Computed values

According to DFT-HSE06, trigonal Al1 In2 N1 P2 (P3m1, No. 156) (remark: without LO-TO splitting) has a highest Γ-point phonon frequency of 699 1/cm. According to DFT-PBEsol, L12 Pd3Sn (Pm-3m, No. 221) (+1.5% biaxial (111) strain at constant perpendicular cell length) has a theoretical energy gap of 0.00 eV. At the DFT-PBEsol level, tetragonal Al4 N2 P1 Sb1 (P-4m2, No. 115) shows a bulk modulus B_0 of 109 GPa. At the DFT-r2SCAN level, orthorhombic H1 Li1 Pr2 Se3 (Immm, No. 71) shows a volume of 21.2 Å³ per atom. At the DFT-PBEsol level, orthorhombic As5 B2 Ga3 (Imm2, No. 44) shows a volume of 18.6 Å³ per atom. At the DFT-r2SCAN level, Si2N2O (Cmc21) (+2.25% shear strain between [001] and [100]) shows an E_strain of 1.196 meV atom⁻¹ and a shearing stress of 1.437 GPa. According to SevenNet-0 (machine-learned potential), rhombohedral Bi1 Cd2 O6 Sc1 (R3, No. 146) (remark: without LO-TO splitting) has a highest Γ-point phonon frequency of 626 1/cm. According to DFT-HSE06, Heusler TiFe2Sn (sheared by +5.4% between the [001] and [110] axes) has an average nearest-neighbor distance of 2.510 Å, a shortest bond length from Fe to its first coordination sphere of 2.503 Å and a longest Fe–neighbour distance in the first coordination sphere of 2.663 Å. Measurements on PbO2 (P42/mnm) at ambient pressure find a volume of 13.87 Å³/atom (diffraction). According to DFT-r2SCAN, orthorhombic lead dioxide (Pnnm, No. 58) (under 1.5 GPa) has a volume of 14.0 Å³ per atom. At the DFT-PBEsol level, rhombohedral Au3 Cs3 P2 (R-3m, No. 166) (+0.75% uniaxial deformation along [11-20]) shows a wavenumber of the lowest-lying optical phonon at the Brillouin zone centre (negative if imaginary) of 33.69 1/cm. According to PET-MAD-S 1.6 (machine-learned potential), orthorhombic Ag4 Ga1 In1 Zn2 (Cmmm, No. 65) (remark: without LO-TO splitting) has a highest Γ-point phonon frequency of 168 1/cm. According to DFT-r2SCAN, orthorhombic Mo3 V6 W2 Zn1 (Immm, No. 71) has a formation energy of -0.08 eV per atom.